DFT results

## Rb2NaIrCl6 (11-20) surface (space group P-3m1), 7.0 Å thin film
r²SCAN+SOC results
surface energy: 0.17 J m-2

## YbIr (110) surface (space group Pm-3m), 6.9 Å thin film
HSE06 results
work function: 3.68 eV

## ZrMoN2 (space group P-6m2), S_N center (next to 3 Mo and 2 Zr), on 1 of 16 sublattice sites
HSE06 results
energy of substitution: 0.71 eV

## InAl4As2Sb3 (space group R3m)
PBEsol results
enthalpy of formation: -0.18 eV atom⁻¹

## Ti3Ta2Ge3 (space group P63/mcm), neutral C interstitial, 32-atom cell
HSE06 results
mean density of states in a window of roughly ±0.4 eV centred on EF: 0.430 states/eV per atom

## CoTeBr (space group Pmmn)
HSE06 results
mean density of states in a window of roughly ±0.4 eV centred on EF: 0.263 states/eV per atom
spin polarisation of the electronic states near the Fermi level: -12.66 %
highest spin moment of any atom: 0.951 μ_B

## Pt2NiCu9 (0001) surface (space group P-3m1), 18.8 Å thin film
HSE06 results
calculated energy gap: 0.00 eV

## Rb2ZrCl4Br2 (space group C2/m), In_Zr center, on 1 of 4 sublattice sites
B1WC results
calculated largest spacing between adjacent energy levels near the Fermi level: 3.688 eV
highest spin moment of any atom: 0.133 μ_B
experiment: undoped Rb2ZrCl4Br2 (alloy, Fm-3m): optical gap = 3.78 eV (optical band gap)

## La6NbO12 (11-20) surface (space group R-3), 10.2 Å thin film
HSE06 results
work function: 4.70 eV

## Ti6RuCu5 (space group Cm), neutral H_i center, 36 atoms/cell
SOGGA results
mean density of states in a window of roughly ±0.4 eV centred on EF: 0.768 states/eV per atom

## Ag6Cu5Al (space group Amm2), neutral B_i center, 36-atom cell, μi = μi(pure element)
r²SCAN+D4 results
defect formation enthalpy ΔHf: 1.31 eV

## HfCo2B2 (space group I4/mmm), C_B center, on 1 of 10 sublattice sites
HISS results
mean density of states in a window of roughly ±0.4 eV centred on EF: 0.205 states/eV per atom

## BaHf4S8 (space group R-3m), O_S center (site 2 of 2), on 1 of 16 sublattice sites
optPBE-vdW results
mean density of states in a window of roughly ±0.4 eV centred on EF: 0.348 states/eV per atom

## In7AlP8 (space group Fmm2), neutral P_i center, 32 atoms/cell
PBEsol results
calculated largest spacing between adjacent energy levels near the Fermi level: 0.613 eV
calculated energy of the lowest unoccupied state relative to the highest occupied state: 0.000 eV

## BaMgAsF (space group P4/nmm)
HSE06 results
calculated Eg^dir: 2.195 eV

## YFe2O4 (space group P2/m), Ni_Fe center, on 1 of 8 sublattice sites
HSE06 results
remark: doubtful: the cells may differ in a second way, such as a distortion that only some of them made, so their differences needn't come from the stated change
highest spin moment of any atom: 4.003 μ_B

## Sc4InAlN6 (space group Pmm2), neutral Sc_Al center, 48-atom cell, μi = μi(pure element)
PET-OMAD-S (machine-learned potential) results
defect formation enthalpy ΔHf: -1.91 eV

## In5Te2Se2S (space group R3m)
SevenNet-l3i5 (machine-learned potential) results
single-crystal elastic constant C44: 16.80 GPa
VRH Poisson's ratio: 0.328
longitudinal sound speed in the polycrystalline material: 2.932 km/s
polycrystalline transverse sound velocity: 1.482 km/s
Debye temperature from elastic wave velocities: 163.5 K

## Ag5Cu3 (11-20) surface (space group R3m), 4.2 Å thin film
PBEsol results
mean density of states in a window of roughly ±0.2 eV centred on EF: 0.315 states/eV per atom

## Hf6PtIn2 (space group P-62m), neutral In vacancy, 27-atom cell
r2SCAN results
average outward relaxation of the first-neighbor shell around the defect: -0.133 Å
maximum host-atom displacement Δr_max: 0.418 Å

## GdPdBi, (110) film, about 12 Å thick
PBEsol results
magnetic moment per atom: 2.33 μ_B/atom

## Zn3S2Te (space group P3m1), Se substituting for Te, 1 in 4
HSE06 results
calculated largest spacing between adjacent energy levels near the Fermi level: 1.549 eV
calculated energy of the lowest unoccupied state relative to the highest occupied state: 1.549 eV

## Ti3Mo2, (0001) film, ~9 Å slab cut parallel to {111} of the cubic parent structure, with V occupying the outermost Ti sites
r2SCAN results
remark: doubtful
magnetic moment per atom: 0.36 μ_B/atom

## Cd4S3Te (space group Cm)
PET-MAD-S 1.6 (machine-learned potential) results
lowest optical-branch frequency at the BZ center (negative for an imaginary mode): 29.70 1/cm

## cubic perovskite BaMoO3 (space group Pm-3m), Sc_Ba center, with 25% scandium
r2SCAN results
remark: doubtful: the cell's symmetry or starting geometry may have kept it from a lower structure
mean density of states in a window of roughly ±0.4 eV centred on EF: 0.590 states/eV per atom

## Ba2Ag (space group I4/mmm), (100) surface, 12.2 Å film
N12 results
remark: doubtful: it includes the strain energy of another functional's geometry
surface energy: 0.50 J m-2

## In5P2Sb3 (space group Cm), neutral P vacancy (site 1 of 2), 40-atom cell
HSE06 results
remark: doubtful
net spin magnetisation per cell: 0.496 μ_B
highest spin moment of any atom: 0.034 μ_B

## La3CuO6 (space group P2/m)
r²SCAN+D3(BJ)-ATM results
enthalpy of formation: -3.00 eV atom⁻¹

## D023 MgAg3 (space group I4/mmm), (100) surface, 4.1 Å film
r2SCAN results
remark: doubtful
mean density of states in a window of roughly ±0.2 eV centred on EF: 0.441 states/eV per atom

## Co3PdNi2 (space group P3m1)
PBEsol results
mean atomic volume: 11.3 Å³ per atom

## RhGaSe3, Sn_Ga center in a sheet, on 1 of 4 sublattice sites
HSE06 results
remark: doubtful: it includes the strain energy of another functional's geometry
energy of substitution: 1.29 eV

## cubic CaSiO3 perovskite (space group Pm-3m), Ti substituting for Ca, 1 in 8
PBEsol results
net spin magnetisation per cell: 2 μ_B
highest spin moment of any atom: 1.643 μ_B